DFT results

With vdW-DF3-opt2, we obtain for Th₂PI₂ in P3̄m1, trigonal a sliding energy barrier of 1.41 meV Å⁻² and an interlayer slip barrier (harder-to-shear interface if there are two) of 1.41 meV Å⁻².
With DFT (r2SCAN), we obtain for V3W2O12 in Pbcn a shear modulus μ of 36 GPa and a modulus of elasticity in tension of 94 GPa.
Calculations on Ba₂GeN in P2₁/c, monoclinic with r2SCAN+rVV10 yield a magnetic moment of 0.0 μB per atom.
Calculations on HfTiN₂ (101̄4) in R3̄m, rhombohedral with the study of adsorption in HSE06+D4 (starting from r2SCAN's structures) yield a ΔE_ads of H (HSE06-D4) of -0.42 eV, a ΔE_ads(OH) at the HSE06-D4 level of -1.76 eV and a HSE06+D4 adsorption energy difference ΔE_H* − ΔE_OH* of 1.34 eV.
Calculations on Ca₃SiO₄Cl₂ in P2₁/c, monoclinic with DFT (r2SCAN) yield a volume per atom of 17 A^3/atom. Experimentally, it has a volume of 17.48 Å³/atom (diffraction).
With r2SCAN+rVV10, we obtain for YSc₂N₃ in P3̄m1, trigonal a volume per atom of 12 A^3/atom.
Calculations on Ca₂Sn₃O₈ in C2/m, monoclinic with HSE06 with spin-orbit coupling where it matters, at 300 K yield a density of states effective mass for electrons m_de with the HSE06 hybrid functional of 0.38 mₑ.
With DFT (r2SCAN), we obtain for Ti₁₀GeSb₆ in P3̄1m, trigonal a mass density of 6.83 g/cc, an energy above the convex hull of competing phases of -13 meV atom⁻¹, an atomisation energy per atom of 4.50 eV per atom and a Fermi-level density of states of 0.69 per eV per atom.
With r2SCAN+rVV10, we obtain for Mg₃ZnTe₄ in Pmn2₁, orthorhombic a mass density of 4.20 g/cc, an energy above the convex hull of competing phases of 12 meV atom⁻¹ and an atomisation energy per atom of 3.04 eV per atom.
With hybrid DFT (HSE06), we obtain for LiNdGeO4 in Pbcn (remark: 4f levels left out) a theoretical band-gap energy of 6.2 eV.
With DFT (r2SCAN), we obtain for HoNi₂Al₅ (100) in Immm, orthorhombic (NM calculation) an E_surf of 1.7 J/m^2.
Calculations on Co₃AgN (100) in Pm3̄m, cubic with DFT (r2SCAN) yield an E_surf of 1.8 J/m^2.
Calculations on Cr at the Si position (CrSi) in rankinite (tricalcium disilicate) with the study of a defect (r2SCAN, against HSE06's band edges) yield a defect formation energy for a midgap Fermi level, minimized over the allowed atomic chemical potentials of 0.90 eV.
Calculations on CaNi₂Si₃ in I4/mmm, tetragonal with DFT (r2SCAN) yield a shear modulus μ of 63 GPa and a modulus of elasticity in tension of 161 GPa.
With r2SCAN+rVV10, we obtain for Ba₆Mn₅O₁₆ in Cmce, orthorhombic a ΔH_f of -2.7 eV per atom.
Calculations on Cu₇Au₅ (201̄) in C2/m, monoclinic with DFT (r2SCAN) yield an E_surf of 1.2 J/m^2.